DFT results

1. Pd5AuAl9 in P31m, distant dopant pair: r2SCAN unit cell dimension a 7.333 Å, lattice parameter c 10.37 Å, closest separation of the Au atom pair 5.186 Å
2. B2 MnPd in Pm-3m: r2SCAN unit cell dimension a 3.110 Å [experiment: a = 3.15 Å (diffraction)]
3. ordered GaTe0.5Se0.5 in P3m1: PBE+D3(BJ) unit cell dimension a 3.937 Å, lattice parameter c 16.16 Å, ρ 5.299 g/cm3, average distance from each atom to its closest neighbor 2.517 Å, average layer spacing d_avg 8.079 Å
4. eta2-AlCu in C2/m, Al-site Fe (Fe_{Al}) (next to 5 Al and 6 Cu), 1-in-15 replacement: PBE unit cell dimension a 12.07 Å, b lattice parameter 4.104 Å, lattice parameter c 6.892 Å, average of the 11 shortest interatomic distances from the doping site 2.694 Å, relative change in volume per atom -0.587 %
5. GaAl6N7 in R3m, Al-site Si (Si_{Al}) (site 4 of 6), 16.7% Si doping: r2SCAN unit cell dimension a 3.101 Å, lattice parameter c 52.59 Å, average of the 4 shortest interatomic distances from the doping site 1.835 Å, relative change in volume per atom -1.205 %
6. GeS, nanosheet: r2SCAN unit cell dimension a 3.534 Å, b lattice parameter 4.696 Å, vertical distance between the top and bottom atoms 2.600 Å
7. CuInPI in I212121, Cu-site Pd (Pd_{Cu}), 25% Pd doping: PBE unit cell dimension a 5.795 Å, b lattice parameter 6.125 Å, lattice parameter c 12.74 Å, average of the 2 shortest interatomic distances from the doping site 2.292 Å, relative change in volume per atom 0.550 %
8. TiSi2O6 in C222: LDA unit cell dimension a 5.111 Å, b lattice parameter 9.349 Å, lattice parameter c 5.784 Å
9. GeBi2Se2Te2 in R3m: rev-vdW-DF2 unit cell dimension a 4.230 Å, lattice parameter c 40.48 Å, ρ 7.177 g/cm3, average distance from each atom to its closest neighbor 2.948 Å, average layer spacing d_avg 13.49 Å
10. Pt2Ga3 in P-3m1: PBEsol unit cell dimension a 4.254 Å, lattice parameter c 5.215 Å, ρ 12.18 g/cm3, average distance from each atom to its closest neighbor 2.527 Å, minimum interatomic distance 2.510 Å [experiment: a = 4.22, c = 5.17 Å (D5_13)]
11. InGaAlP3 in Cm: PBE unit cell dimension a 13.25 Å, b lattice parameter 3.991 Å, lattice parameter c 5.658 Å, ρ 3.737 g/cm3, average distance from each atom to its closest neighbor 2.409 Å, ∠(a, c) of the conventional cell 115.3 °
12. cubic SrCl2, Cl-site Br (Br_{Cl}), 1-in-16 replacement: r2SCAN unit cell dimension a 7.022 Å, average of the 4 shortest interatomic distances from the doping site 3.092 Å, relative change in volume per atom 1.220 %
13. Si2CGe in R3m: PBE+D3(BJ) unit cell dimension a 3.498 Å, lattice parameter c 35.26 Å
14. BaMg2N2, film, in (110) orientation,, ~11 Å thick, indexed on the ordered crystal's axes: PBE unit cell dimension a 5.687 Å, b lattice parameter 6.314 Å, average distance from each atom to its closest neighbor 2.180 Å, vertical distance between the top and bottom atoms 9.414 Å
15. HfTa2C3 in I4/mmm: r2SCAN unit cell dimension a 3.195 Å, lattice parameter c 13.54 Å
16. Re2Al in I4/mmm, Re-site Mn (Mn_{Re}), 1-in-18 replacement: PBEsol unit cell dimension a 2.962 Å, lattice parameter c 9.556 Å, average of the 14 shortest interatomic distances from the doping site 2.781 Å, relative change in volume per atom -0.904 %